hexagonal BaAuSn [P6̄m2, hexagonal]
functional: GGA-PBEsol
volume: 29.3 Å³ per atom

rhombohedral Sc₂Y₂GaN₅ [R3̄m, rhombohedral]
functional: GGA-PBEsol
volume: 12.0 Å³ per atom

V3B4 [Immm], at 4 GPa
functional: r²SCAN
lattice constant a: 2.958 Å
lattice constant b: 3.013 Å
lattice constant c: 13.11 Å
density: 5.574 g/cm³
mean distance to the nearest neighbour: 1.944 Å
shortest distance from B to its first shell of neighbours: 1.719 Å
lab value: V3B4 (Immm): a = 2.986, b = 3.03, c = 13.18 Å (diffraction, on the paper's own axes); V3B4 (orthorhombic, Immm) at ambient pressure: density = 5.43 g/cm³ (theoretical density)

CsLiZrF6 [P312], -3% biaxial strain in the (0001) plane
functional: vdW-DF-cx
calculated smallest direct gap: 7.064 eV